PET-MAD-S 1.6 (machine-learned potential) gives tetragonal Sn$_2$Ag (space group I4/mmm) a V/N of 23.4 A^3/atom.
r²SCAN predicts that the (010) surface of CoPd2Ni3 (space group Amm2) (3.7 Å film) has an E$_{vac}$ − E$_F$ of 4.86 eV.
When BaPd2As2 (P4/mmm) is measured, the band gap is 0 eV (a metal, no gap). TPSS predicts that BaPd2As2 (space group P4/mmm) has a theoretical energy gap of 0.00 eV.
Experiment gives SiC (R3m) a = 3.08, c = 52.89 Å (21R). GGA-PBEsol predicts that 21R-SiC has a length of lattice vector a of 3.079 angstrom and a c of 52.86 angstrom.
When the (110) surface of GaP (F-43m) is measured, the electron affinity is 3.45 eV (single crystal, (110) face, cleaved surface, approximate preliminary value, photoemission). PBE+D3 predicts that zincblende GaP(110) (space group F$\bar{4}$3m) (15.4 Å slab) has an EA of 4.24 eV.
SevenNet-l3i5 (machine-learned potential) predicts that Pt substituting for Co in La2FeCoSi2 (space group P-4m2) (1 in 4) has a substitutional energy of -0.66 eV.
AM05 predicts that hexagonal MoHfN$_2$(11$\bar{2}$0) (space group P$\bar{6}$m2) (5.4 Å slab) has an E$_{vac}$ − E$_F$ of 3.27 eV.
GGA-PBE gives Zr substituting for Y in tetragonal Ga$_5$CoY (space group P4/mmm) (1 of 4 replaced) a substitutional energy of 0.32 eV.
GGA-PBE gives CdMnSe2 (space group R3m) a length of lattice vector a of 4.294 angstrom, a c of 20.85 angstrom, a density of 4.869 g/cc, an average nearest-neighbor distance of 2.581 angstrom and a minimum interatomic distance of 2.533 angstrom.
revPBE+D3(BJ) gives cubic InTe(110) (space group Fm$\bar{3}$m) (13.1 Å slab) an E$_{vac}$ − E$_F$ of 4.17 eV.
GGA-PBE predicts that Ga substituting for Si (site 2 of 2) in monoclinic TiSiO$_4$ (space group P2) (1 of 6 replaced) has a M$_{tot}$ per cell of 1 Bohr magnetons and a highest spin magnetic moment among all atomic sites of 0.099 Bohr magnetons.
GGA-PBE predicts that ST12 Ge(001) (film thickness: 7.1 Å, termination: H) has an excess energy per unit surface area vs. the bulk and free H$_2$ molecules of 0.479 J/m^2.
In experiments on SbI3 (R-3), the band gap is 2.3 eV. LDA predicts that rhombohedral SbI3 (space group R-3) has a theoretical energy gap of 1.98 eV.
PBE0 predicts that the neutral Li interstitial in monoclinic VHfO$_4$ (space group P2$_1$) (24-site supercell) (remark: doubtful) has a theoretical widest band gap in the vicinity of the Fermi level of 1.950 eV.
When bulk AlP (zincblende, F-43m) is measured, the smallest direct gap is 3.62 eV (300 K, excitonic gap, photoluminescence). PBE+D3(BJ) predicts that zincblende AlP(110) (13.6 Å slab) has a theoretical min. direct gap of 1.397 eV.
RPBE predicts that hexagonal CoRh(11$\bar{2}$0) (space group P$\bar{6}$m2) (8.0 Å slab) (remark: doubtful: it includes the strain energy of another functional's geometry) has a γ$_{surf}$ of 2.27 J/m^2.
r²SCAN gives orthorhombic In$_2$Si$_{25}$C$_{27}$ (space group Imm2) (pair in the close arrangement) a defect pairing energy (negative when pairing is favourable) of -0.365 eV.
PBE+D3(BJ) gives an isolated sheet of monoclinic Bi$_3$SbTe$_6$ (space group Cm) (N = 2 layers) a cleaving energy of 0.45 J/m^2.
optB86b-vdW gives hexagonal CuCo(11$\bar{2}$0) (space group P$\bar{6}$m2) (6.2 Å slab) an E$_{vac}$ − E$_F$ of 4.66 eV.
GGA-PBE predicts that Bi substituting for Te in a sheet of HfTeS$_2$ (with 25% bismuth) has a density of electronic states g(E) within roughly 0.4 eV on either side of the Fermi level of 0.197 states/eV per atom.
Measurements on GeO2 (P3221) find a formation enthalpy of -551 kJ/mol (hexagonal, 298 K). GGA-PBE gives α-quartz GeO2 (space group P3221) a formation energy from the elements of -1.60 eV per atom.
LAK predicts that neutral Sn on the Cd site in hexagonal SnCdPt$_2$ (space group P$\bar{6}$m2) (32-atom host supercell, chemical potentials taken from the elemental phases) (remark: doubtful: it includes the strain energy of another functional's geometry) has a defect formation enthalpy ΔH$_f$ of -0.50 eV.
r²SCAN predicts that a neutral S-site vacancy (next to 6 Lu) in cubic ScLu$_3$S$_4$ (space group Pm$\bar{3}$m) (32-site supercell) has an average outward displacement of the defect's nearest neighbors of -0.076 angstrom and a maximum change in position of a host atom of 0.076 angstrom.
PBEsol+D3(BJ) gives an isolated sheet of PbFCl-type CaHBr (N = 2 layers) an EA of 2.90 eV.